Simulation summary

compound, symmetry, case, functional, remark, result, expt.
MgCdZnHgS4, Pmm2, -, AM05, -, formation enthalpy -0.68 eV per atom, -
LiO, Fm-3m, -, r2SCAN, -, cell volume per atom 7.9 Å3/atom, LiO (P63/mmc): volume = 8.47 Å³/atom (diffraction)
CdGePAs, C2, -, PET-OMAD-S (machine-learned potential), -, energy per atom referenced to the Cc atomic arrangement 3.919 meV atom⁻¹, -
Sr2CuGaO3S, P4/nmm, +5.4% shear strain between [001] and [110], HSE06, -, electron effective mass 0.30 m_0, -
HfZrVS6, Cm, spins ferromagnetic, r2SCAN+D3(BJ), -, "near-Fermi-level density of states (DOS, window half-width ≈ 0.4 eV) 0.229 states/eV per atom; spin polarization near the Fermi level 78.83 %; largest local magnetic moment (spin contribution) 1.089 μ_B", -
Bi2S3, Pccn, +0.8% biaxial strain in the (001) plane, PBEsol, doubtful, hole conductivity effective mass (directional harmonic mean) 0.455 m_0, -
NaAlTe2, I-42d, -, optPBE-vdW, without LO-TO splitting, ω_max(Γ) 316 cm-1, -
Ag2Te2S, C2/m, -3% uniaxial strain along [010], r2SCAN, -, lattice parameter along the a axis 17.77 Å; lattice parameter b 4.196 Å; lattice constant c 7.280 Å; mass density 6.158 g/cm³; nearest-neighbor distance averaged over all atoms 2.553 Å; smallest first-neighbour distance of sulfur 2.431 Å, -